With PBEsol, we obtain for BaZn3O4 (Cmmm) a calculated smallest direct gap of 0.362 eV.
With PBEsol, we obtain for MgZn4S3Se2 (R3m, rhombohedral) a mean electron mass of 0.15 m_e.
Calculations on SbNS2F6 (C2/m, monoclinic) with r2SCAN+rVV10 yield a volume of 16.0 Å³/atom.
Calculations on F (Cmce, orthorhombic) (at 3 GPa) with PBEsol+D3(BJ) yield a lowest optical phonon at the zone centre (negative if imaginary) of 95.82 cm⁻¹.
Calculations on InSe (R-3m, rhombohedral) with r2SCAN+D3(BJ) (remark: without LO-TO splitting) yield a top optical phonon of 228 cm-1. Experimentally, InSe (gamma (layered), R3m) has a highest zone-centre phonon of 227 cm⁻¹ (Raman).
Calculations on MoSi2-type Ti2Pd (I4/mmm, tetragonal) with PBEsol yield a lattice constant a of 3.085 Å, a lattice constant c of 9.780 Å, a density of 7.213 g/cm³ and a mean distance to the nearest neighbour of 2.709 Å. When it is measured, a = 3.09, c = 10.04 Å (C11b).
With optPBE-vdW, we obtain for CoAl2 (I4/mmm) a bulk modulus of 138 GPa.
With PET-OMat-S+D3(BJ) (machine-learned potential), we obtain for COTe (R3m, rhombohedral) (remark: without LO-TO splitting) a top optical phonon of 1952 cm-1.